Simulation summary

When orthorhombic Na₉Ga₄ (Cmcm) (+1% biaxial strain in the (001) plane) is calculated with DFT-LDA, the computed energy band gap is 0.00 eV. When orthorhombic SnGeO₄ (Cmmm) (at 5 GPa) is calculated with HSE06@PBE, the computed energy band gap is 3.08 eV. We ran r²SCAN on K2TaNbO6 (R3m) (at 4 GPa) and found that its computed energy band gap is 2.48 eV. Experiment gives KTa0.5Nb0.5O3 (alloy) at ambient pressure a band gap of 3.6 eV. We ran revPBE on Ga2TeSe (R-3m) and found that its computed energy band gap is 0.00 eV. In experiments on GaTe0.5Se0.5 (alloy, monoclinic, C2/m), the band gap is 1.8 eV (nanostructure, photoluminescence). When tetragonal GeSe₂ (I-42d) is calculated with HSE06@PBE, the computed energy band gap is 2.45 eV. As measured, GeSe2 (amorphous, glass) has an optical gap of 2.24 eV (approximate). We ran HSE on alpha-LiAlO₂ (R-3m) (+2.4% biaxial strain in the (0001) plane, other dimensions held) and found that its computed energy band gap is 7.58 eV. We ran GGA-PBE on monoclinic Ti₃SiO₈ (C2/m) (+0.8% biaxial strain in the (001) plane) and found that its computed energy band gap is 1.41 eV. We ran GGA-PBEsol on cubic YScAuGa (P-43m) (+1.6% biaxial strain in the (001) plane) and found that its computed energy band gap is 0.00 eV. We ran mBJ on greenockite (CdS) (-1.2% uniaxial strain along [0001]) and found that its computed energy band gap is 2.78 eV. Experimentally, unstrained CdS (wurtzite, P63mc) has a band gap of 2.42 eV (at Γ). We ran GGA-PBEsol on rhombohedral Fe₃PtNi₄ (R-3m) (+0.75% biaxial strain in the (0001) plane) and found that its computed energy band gap is 0.00 eV. We ran HSE06@PBE on BaPbZr2O6 (P4/mmm) (-1% biaxial strain in the (001) plane) and found that its computed energy band gap is 4.65 eV. We ran GGA-PBEsol on a 2D slab of BiSbS₃ and found that its computed energy band gap is 0.59 eV. We ran rSCAN on beta-SrSi₂ (I4₁/amd) and found that its computed energy band gap is 0.00 eV. In the lab, SrSi2 (SrSi2 type, P4332) shows a band gap of 0.04 eV (thermal gap from carrier density at 180-300 K, Hall carrier density). When HfZrCl8 (P2) (+2.25% shear strain between [100] and [010]) is calculated with HSE06@PBE, the computed energy band gap is 5.21 eV. We ran GGA-PBE on monoclinic MgSnGe₂Sb₄ (Cm) and found that its computed energy band gap is 0.00 eV. We ran HSE on rhombohedral GaScO₃ (R-3c) and found that its computed energy band gap is 4.97 eV. We ran r²SCAN on tetragonal AlTaO₄ (I-4m2) (-2% biaxial strain in the (001) plane) and found that its computed energy band gap is 2.74 eV. We ran SCAN on B2 AgZn and found that its computed energy band gap is 0.00 eV. Measurements on AgZn (phase not stated) find a band gap of 0 eV (metallic, no gap). We ran PBE0@PBE on tetragonal InNbO₄ (P-4m2) (at 4 GPa) and found that its computed energy band gap is 4.68 eV. When LiH (Fm-3m) (+2% biaxial strain in the (001) plane, other dimensions held) is calculated with GW (G₀W₀@PBE), the computed energy band gap is 4.68 eV. We ran HSE06@PBE on tetragonal ZrO₂ (-2% uniaxial strain along [110]) and found that its computed energy band gap is 6.08 eV. In experiments on unstrained ZrO2 (tetragonal, P42/nmc), the band gap is 5.8 eV. We ran TASK on monoclinic Hf₂Sn₂Se₃S₅ (Cm) and found that its computed energy band gap is 0.21 eV. When Ge5SiN8 (Pm) is calculated with HSE, the computed energy band gap is 4.04 eV. When orthorhombic PdNi₃GeSi (Pmma) (at 1.5 GPa) is calculated with r²SCAN, the computed energy band gap is 0.00 eV.